## orthorhombic AlGa<sub>2</sub>Te<sub>4</sub> (Aem2, orthorhombic)
MVS results
theoretical band gap: 0.00 eV

## Mg2Ag3Cd3 (P-6m2)
DFT-PBEsol results
density of states within about 0.2 eV of the Fermi level: 0.300 states/eV per atom

## trigonal MoNb<sub>2</sub>Se<sub>4</sub>Te<sub>2</sub> (P3m1, trigonal)
MS2 results
remark: doubtful: it includes the strain energy of another functional's geometry
energy of formation: -0.68 eV per atom

## L10 CoPt (P4/mmm)
DFT-r2SCAN results
volume: 13.4 Å³ per atom
expt.: volume = 13.34 Å³/atom (diffraction)

## NaMnSb2 (P4/nmm)
DFT-r2SCAN results
net moment: 0.00 μB per atom

## rhombohedral AlTiN<sub>2</sub> (R-3m, rhombohedral)
DFT-r2SCAN results
density: 4.782 g/cm³
mean distance to the nearest neighbour: 2.050 Å
lattice constant a: 2.907 Å
lattice constant c: 14.64 Å
mean distance from the Al site to its 6 nearest neighbours: 2.023 Å

## trigonal In<sub>5</sub>SbTe<sub>9</sub> (P31m, trigonal)
r2SCAN+D3(BJ) results
volume: 32.1 Å³ per atom

## orthorhombic PdCd<sub>2</sub>Ba (Cmcm, orthorhombic)
DFT-r2SCAN results
remark: doubtful: the k-mesh, or the interpolation on it, may be too coarse
density of states within about 0.2 eV of the Fermi level: 0.471 states/eV per atom